DFT results

Ag2CoS4Sn [No. 82] (+1% biaxial strain in the (001) plane) was studied in DFT (LDA), where its largest local magnetic moment (spin contribution) equals 2.072 Bohr magnetons.
Within SCAN+rVV10, BaMo2O4 [No. 74] is found to have a largest local magnetic moment (spin contribution) of 2.264 Bohr magnetons.
Na2MnF4 [Fmmm] was studied in DFT-PBEsol, where its largest local magnetic moment (spin contribution) equals 4.364 Bohr magnetons.
Within OFR2, Hf2O6U [No. 12] is found to have a largest local magnetic moment (spin contribution) of 1.955 Bohr magnetons.
AuSb2U [No. 129] (+3% biaxial strain in the (001) plane) was studied in HSEsol (remark: doubtful: the result may have an error that comes from the set-up or the analysis), where its largest local magnetic moment (spin contribution) equals 2.266 Bohr magnetons.
Within DFT-r2SCAN, Tl4MnSnF12 [R-3m] (at 8 GPa) is found to have a largest local magnetic moment (spin contribution) of 2.717 Bohr magnetons.
Re3S3SeTe2 [Cm] was studied in HSE06+D3(BJ), where its largest local magnetic moment (spin contribution) equals 0.666 Bohr magnetons.
C10H12Br2CuN4O2 [P-1] was studied in PBEsol+SOC, where its largest local magnetic moment (spin contribution) equals 0.459 Bohr magnetons and its maximum magnitude of the site-projected orbital moment equals 0.012 Bohr magnetons.
AgCrI6Rb2 [No. 164] (spins alternating (10-10) planes) was studied in DFT-PBEsol, where its largest local magnetic moment (spin contribution) equals 2.999 Bohr magnetons and its energy relative to the FM-initialized state equals -4.15 meV per Cr atom.
KO3Ru [No. 14] (+0.5% biaxial strain in the (001) plane) was studied in optPBE-vdW, where its largest local magnetic moment (spin contribution) equals 0.613 Bohr magnetons.
AgEuFTe [No. 129] (+3% uniaxial strain along [110]) was studied in PBEsol+SOC, where its largest local magnetic moment (spin contribution) equals 6.608 Bohr magnetons and its maximum magnitude of the site-projected orbital moment equals 0.091 Bohr magnetons.
Within DFT-HSE06, MnS2 [No. 186] (-3.6% biaxial strain in the (0001) plane, other dimensions held) is found to have a largest local magnetic moment (spin contribution) of 3.261 Bohr magnetons. In experiments on unstrained MnS2 (pyrite, Pa-3), the ordered moment is 5 μB (for Mn).
Within DFT-PBEsol, FNa2S2V [No. 12] (+1.12% shear strain between [010] and [100]) (remark: doubtful: the result may have an error that comes from the set-up or the analysis) is found to have a largest local magnetic moment (spin contribution) of 1.415 Bohr magnetons.
CoLaO3 [No. 74] (at 3 GPa) was studied in DFT-HSE06, where its largest local magnetic moment (spin contribution) equals 0.023 Bohr magnetons.
C12H14MnN4O14 [P-1] (at 1 GPa) was studied in PBE0-1/3, where its largest local magnetic moment (spin contribution) equals 4.509 Bohr magnetons.
MgV2O5 [Cmcm] was studied in vdW-DF-cx, where its largest local magnetic moment (spin contribution) equals 0.990 Bohr magnetons.
Cl2Co [No. 164] was studied in DFT-HSE06, where its largest local magnetic moment (spin contribution) equals 2.676 Bohr magnetons. Experiment gives Cl2Co (R-3m) an ordered moment of 3.15 μB (for Co, 4.2 K).
Fe2ReSi [No. 225] was studied in DFT-HSE06, where its largest local magnetic moment (spin contribution) equals 1.554 Bohr magnetons.
GdInSe2 [R-3m] was studied in DFT-HSE06, where its largest local magnetic moment (spin contribution) equals 6.875 Bohr magnetons.
Within DFT-r2SCAN, ordered TiI2.5Br0.5 [No. 8] is found to have a largest local magnetic moment (spin contribution) of 0.952 Bohr magnetons.
Within PBEsol+U+SOC, CoCrLa2O6 [No. 148] is found to have a largest local magnetic moment (spin contribution) of 2.519 Bohr magnetons and a maximum magnitude of the site-projected orbital moment of 0.021 Bohr magnetons.
Within mBJ, CuMnO2 [No. 2] (+2% uniaxial strain along [100], other dimensions held) is found to have a largest local magnetic moment (spin contribution) of 3.571 Bohr magnetons. Measurements on unstrained CuMnO2 (triclinic, magnetically ordered, P-1) find an ordered moment of 3.05 μB (powder, for Mn, earlier neutron diffraction).
CrLaO3 [No. 74] was studied in DFT-r2SCAN, where its largest local magnetic moment (spin contribution) equals 2.462 Bohr magnetons. In experiments on CrLaO3 (Pnma), the ordered moment is 2.49 μB (powder, for Cr, neutron diffraction).
Pt2S10Sn2V [No. 164] was studied in r2SCAN+D3(BJ), where its largest local magnetic moment (spin contribution) equals 1.341 Bohr magnetons.
CrLi2O4Sr [No. 121] was studied in OFR2, where its largest local magnetic moment (spin contribution) equals 1.752 Bohr magnetons.
Within DFT-r2SCAN, Al2CoO8S [No. 65] (+1.6% biaxial strain in the (001) plane) is found to have a largest local magnetic moment (spin contribution) of 0.774 Bohr magnetons and an avg. in-plane stress (+ = tension) of 6.680 GPa.
KSe2Sm [No. 166] was studied in DFT-HSE06, where its largest local magnetic moment (spin contribution) equals 5.222 Bohr magnetons.
Within DFT-PBEsol, AgGdOSe [No. 129] (on the lattice of LaAgOSe) is found to have a largest local magnetic moment (spin contribution) of 6.771 Bohr magnetons.
Within DFT-PBEsol, SrReF6 [R-3m] (on the lattice of BaReF6) is found to have a largest local magnetic moment (spin contribution) of 1.708 Bohr magnetons.
O4UY [No. 123] was studied in DFT-HSE06, where its largest local magnetic moment (spin contribution) equals 0.978 Bohr magnetons.
MoRb4S4 [No. 215] (+2.4% shear strain between [110] and [001]) was studied in DFT-PBEsol, where its largest local magnetic moment (spin contribution) equals 1.339 Bohr magnetons, its energy relative to the unstrained structure equals 0.383 meV atom⁻¹ and its shear stress equals 0.163 GPa.
gamma-MnS (spins up-down-up-down) was studied in BLYP, where its largest local magnetic moment (spin contribution) equals 4.484 Bohr magnetons and its energy relative to the ferromagnetically initialized state equals -176.9 meV per Mn atom. In experiments on MnS (wurtzite, P63mc), the ordered moment is 5 μB (for Mn).